DFT results

With r2SCAN, we obtain for Cu1 Li4 N2 Ni1 (space group P-3m1, trigonal) a computed E_gap of 0.00 eV.
Calculations on Cs7 S12 Sc4 V1 (space group P3m1, trigonal) with HSE06 yield a computed E_gap of 2.48 eV.
Calculations on Al1 F3 (space group Pm-3m, cubic) with DD-r2SCANH yield a computed E_gap of 14.72 eV. As measured, Al1 F3 (R-3c) has a band gap of 11.0 eV (approximate value).
With r2SCAN, we obtain for Sr2Zn2TiN4 (space group P21/c) a computed E_gap of 2.15 eV.
Calculations on Ca2AlOsO6 (space group P21/c) with HSE06 yield a computed E_gap of 2.11 eV.
With DD-r2SCANH, we obtain for B2 Ca1 O4 (space group P21, monoclinic) a computed E_gap of 10.27 eV.
Calculations on O3 Pt2 (space group Ama2, orthorhombic) with r2SCAN yield a computed E_gap of 0.00 eV.
With r2SCAN, we obtain for Ir1 O5 Sr2 (space group Pna21, orthorhombic) a computed E_gap of 0.92 eV.
Calculations on Bi2 Hf1 O6 Pd1 (space group P21/c, monoclinic) with r2SCAN+rVV10 yield a computed E_gap of 1.24 eV.
With r2SCAN+rVV10, we obtain for Au1 Cu4 O4 P1 (space group P1, triclinic) a computed E_gap of 0.00 eV.
With PBEsol, we obtain for Al7 Mo6 Ti15 (space group R-3, rhombohedral) a computed E_gap of 0.00 eV.
Calculations on As1 Cs1 Mn4 S3 (space group Cmcm, orthorhombic) with HSE06 yield a computed E_gap of 2.65 eV.
Calculations on F6 Nb1 Y1 (space group P-1, triclinic) with r2SCAN+rVV10 yield a computed E_gap of 1.20 eV.
Calculations on O5 V2 (space group P-62m, hexagonal) with GW (G0W0@r2SCAN) yield a computed E_gap of 1.06 eV. In experiments on O5 V2 (orthorhombic alpha-O5 V2, Pmmn), the optical gap is 2.47 eV (powder, UV-Vis absorption).
With HSE06, we obtain for Fe2 Nb4 O13 (space group C2/m, monoclinic) a computed E_gap of 4.00 eV.
Calculations on Cu1 Os1 Ti4 (space group Cmmm, orthorhombic) with HSE06+D3 yield a computed E_gap of 0.00 eV.
With r2SCAN, we obtain for Al3 Mn2 Ni1 (space group P4/mmm, tetragonal) a computed E_gap of 0.00 eV.
Calculations on S5 Ta1 Ti2 (space group P3m1, trigonal) with r2SCAN+rVV10 yield a computed E_gap of 0.00 eV.
With r2SCANh, we obtain for La2 N3 Nb1 O3 Ti1 (space group R3, rhombohedral) a computed E_gap of 2.38 eV.
With HSE06+D3, we obtain for N2 O5 Zr1 (space group P-1, triclinic) a computed E_gap of 4.20 eV.
With r2SCAN, we obtain for Ir1 O4 V1 (space group I41md, tetragonal) a computed E_gap of 0.13 eV.
Calculations on Ru2Cu3 (space group P2/m) with r2SCAN yield a computed E_gap of 0.00 eV.
Calculations on Ag2 Al1 In1 O4 (space group P-3m1, trigonal) with r2SCANh yield a computed E_gap of 1.93 eV.
With HSE06, we obtain for Rb2AuBi (space group Cmcm) a computed E_gap of 1.49 eV.